DFT results

MnPt2Ni3 (space group Pmmm), at 12 GPa by r²SCAN → magnetic moment per atom 1.06 μB per atom
rhombohedral In3BP4 (space group R-3m), at 6 GPa by PET-OMat-S (machine-learned potential) → volume 17.1 Å^3/atom
tetragonal CaTiIrAl (space group P4/nmm), -0.5% biaxial strain in the (110) plane by GGA-PBEsol (remark: doubtful: the average over energy may be far from the value at the Fermi level itself, and can even change the other way) → density of states N(E) averaged over approximately E_F ± 0.2 eV 0.328 states/eV per atom
orthorhombic Ti3Sn by r²SCAN+D3(BJ) → density of states N(E) averaged over approximately E_F ± 0.2 eV 0.860 states/eV per atom
rokühnite (H4FeO2Cl2), +3% uniaxial strain along [001] by r²SCAN → magnetic moment per atom 0.44 μB per atom [experimental value: unstrained H4FeO2Cl2 (C2/m): saturation moment per atom = 0.4722 μB (in a saturating field, 4 K, static-field magnetization)]
rhombohedral In2S2Se (space group R-3m) by HSE06+D3 → elastic stiffness c33 30.41 GPa, elastic stiffness c44 9.77 GPa, VRH Poisson's ratio 0.257
monoclinic SrCa3Ru2Ga2 (space group Cm) by r²SCAN+SOC → density of states N(E) averaged over approximately E_F ± 0.4 eV 0.639 states/eV per atom
rhombohedral LiGe2 (space group R-3m) by HSE → density of states N(E) averaged over approximately E_F ± 0.2 eV 0.279 states/eV per atom, mean carrier speed at the Fermi energy 8.906 10⁵ m/s